Computed values

Measurements on Al0.2Ga0.8N (alloy, wurtzite, P63mc) find a band gap of 3.88 eV (film, 295 K, optical transmission). AlGa₄N₅ (space group I4̄m2, #119) was studied in HSE06 hybrid DFT, where its calculated direct band gap equals 3.412 eV. Within HSE06 hybrid DFT, InHgCsF₆ (space group P312, #149) is found to have a calculated direct band gap of 5.065 eV. Within DFT (PBEsol), AgCuSrSiSSe₃ (space group P1, #1) is found to have a calculated direct band gap of 0.837 eV. Bi₂Al₅AsSb₂ (space group R3m, #160) was studied in GW (G0W0@HSE06), where its calculated direct band gap equals 0.802 eV. Measurements on Hg3S2Cl2 (I213) find an optical gap of 3.2 eV. corderoite (Hg3S2Cl2) (space group I213) was studied in HISS+SOC, where its calculated direct band gap equals 3.610 eV. ZnHg₂CdTeS₃ (space group Amm2, #38) (+2.25% shear strain between [010] and [001]) was studied in B1WC, where its calculated direct band gap equals 0.863 eV. Within r2SCAN meta-GGA, CdCsAs (space group P4/nmm, #129) is found to have a calculated direct band gap of 0.535 eV. Cs4HgP2 (space group R-3m) was studied in r2SCAN meta-GGA, where its calculated direct band gap equals 1.320 eV. ZrHfSi₂O₈ (space group I4̄, #82) was studied in r2SCAN meta-GGA, where its calculated direct band gap equals 5.026 eV. In experiments on Al0.75Ga0.25N (alloy, wurtzite, P63mc), the band gap is 5.25 eV (film, 300 K, deep-UV photoluminescence). Within HSEsol, Al₃GaN₄ (space group P3m1, #156) (at 20 GPa) is found to have a calculated direct band gap of 5.346 eV. Within WC, TiSiO₄ (space group I4̄, #82) (+2% biaxial strain in the (001) plane) is found to have a calculated direct band gap of 4.127 eV. ZrCu₂Te₃ (space group C2/m, #12) (at 2 GPa) was studied in HSEsol (remark: doubtful), where its calculated direct band gap equals 0.505 eV. inverse perovskite AuK₃O was studied in HSE06 hybrid DFT, where its calculated direct band gap equals 1.564 eV. Within DD-r2SCANH, CsLuCdBr6 (space group P312) is found to have a calculated direct band gap of 6.426 eV. Within HSE06 hybrid DFT, CdMgSrN₂ (space group I4mm, #107) is found to have a calculated direct band gap of 0.879 eV. Within vdW-DF, Tl₂Y₂SSe₃ (space group P3m1, #156) is found to have a calculated direct band gap of 2.359 eV. Within HSE06 hybrid DFT, In₂AgCuSe₂Te₂ (space group P1, #1) (+0.75% shear strain between [010] and [100]) is found to have a calculated direct band gap of 0.894 eV, an E_strain of 0.131 meV per atom and a shear stress of 0.192 GPa. Within HSE06 hybrid DFT, VInO₄ (space group Cmcm, #63) (+2.25% shear strain between [010] and [001]) is found to have a calculated direct band gap of 4.838 eV, an E_strain of 1.075 meV per atom and a shear stress of 1.124 GPa. Ga₂InAlS₄Se₂ (space group P1, #1) (+2.4% uniaxial strain along [010]) was studied in HSE06 hybrid DFT, where its calculated direct band gap equals 1.790 eV, its E_strain equals 1.802 meV per atom and its tension-positive uniaxial stress equals 0.969 GPa. Within HSE06 hybrid DFT, CdHgZn2S4 (space group Cm) (at 4 GPa) is found to have a calculated direct band gap of 2.147 eV. AlSc₂N₃ (space group I4/mmm, #139) was studied in DFT (PBEsol), where its calculated direct band gap equals 0.304 eV. BiScO₃ (space group Cc, #9) (-1.5% biaxial strain in the (100) plane) was studied in HISS+SOC, where its calculated direct band gap equals 4.042 eV. Within HSE06 hybrid DFT, Mg4CdTe5 (space group I-4m2) is found to have a calculated direct band gap of 2.795 eV. Al₂GaP₂As (space group I4̄m2, #119) (+4.5% biaxial strain in the (001) plane) was studied in DFT (PBEsol), where its calculated direct band gap equals 0.928 eV.